DFT results

rSCAN run on AlSb [F-43m], -1.5% strain applied along the [110] axis finished: V/N = 29.3 A^3/atom [experimental value: unstrained AlSb (F-43m): volume 28.86 Å³/atom (diffraction)]
DFT (PBE) run on B2 ScRu, ε_biax = -1% in the (001) plane (remark: without LO-TO splitting) finished: highest-frequency Γ mode without LO–TO splitting = 216 cm-1
DFT (PBEsol) run on corundum-type Ga2O3, under 12 GPa pressure finished: theoretical minimum direct band gap = 3.485 eV [experimental value: Ga2O3 (α (corundum), R-3c) at ambient pressure: smallest direct gap 5.3 eV]
DFT (PBEsol) run on Ga2AlP2Sb [I-4m2] finished: hole effective mass mh* harmonically averaged over directions = 0.163 m₀, modulus of rigidity (Hill average) = 40.98 GPa, VRH Young's modulus = 103.4 GPa, elastic stiffness c11 = 138.2 GPa, elastic stiffness c12 = 27.93 GPa
revPBE run on sphalerite ZnTe, ε_biax = +0.8% in the (001) plane finished: theoretical minimum direct band gap = 0.963 eV [experimental value: unstrained ZnTe (cubic, F-43m): band gap 2.2 eV (298 K)]
hybrid DFT (HSE06) run on Al3BN2P2 [P-4m2], +1.6% strain applied along the [001] axis finished: theoretical band gap = 0.95 eV
DFT (PBEsol) run on Cu2O [Pn-3m], -0.5% biaxial strain in the (001) plane finished: effective mass of electrons = 0.94 m₀ [experimental value: unstrained Cu2O (cuprite, Pn-3m): electron mass 0.99 m_e (polaron mass, uncorrected)]
DFT (PBEsol) run on MgCu2-type ZrV2 finished: bulk modulus K = 151 GPa [experimental value: bulk modulus 135.1 GPa (resonant ultrasound spectroscopy)]
DFT (PBE) run on zinc-blende GaSb (remark: doubtful: the gap is so narrow that the bands may be crossed or inverted) finished: theoretical band gap = 0.07 eV [experimental value: band gap 0.73 eV (zincblende, 300 K)]
DFT (LDA) run on In2Cu [P-3m1] (remark: doubtful) finished: Fermi velocity averaged over the Fermi surface = 10.57 10⁵ m/s
PW91 run on L12 TiRh3 finished: average DOS within approximately ±0.2 eV of the Fermi level = 0.922 states/eV per atom, Fermi velocity averaged over the Fermi surface = 4.035 10⁵ m/s
PET-MAD-S 1.6 (machine-learned potential) run on VWN [P4/nmm] finished: V/N = 11.0 A^3/atom
DFT (PBEsol) run on ScInN2 [I-42d] (remark: without LO-TO splitting) finished: highest-frequency Γ mode without LO–TO splitting = 608 cm-1
PET-OMat-S (machine-learned potential) run on IrPtNiAl3 [P4mm] finished: bulk modulus K = 186 GPa
DFT (PBEsol) run on CdS [P63/mmc] finished: modulus of rigidity (Hill average) = 16.38 GPa, VRH Young's modulus = 46.11 GPa, relative energy vs. the wurtzite polymorph = 129.4 meV per atom, ν_VRH = 0.407, aggregate compressional wave velocity VP = 4.187 km/s [experimental value: CdS (P63mc): longitudinal speed of sound 4.5 km/s (single crystal, 300 K, piezoelectrically active mode); CdS (hexagonal, P63mc): shear modulus 15 GPa (polycrystal, 293 K), Young's modulus 42 GPa (293 K, polycrystal average from single-crystal data), Poisson's ratio 0.38 (polycrystal, 293 K)]
DFT (PBE) run on TiAgIr2 [P4/mmm] finished: average DOS within approximately ±0.2 eV of the Fermi level = 0.805 states/eV per atom, Fermi velocity averaged over the Fermi surface = 3.008 10⁵ m/s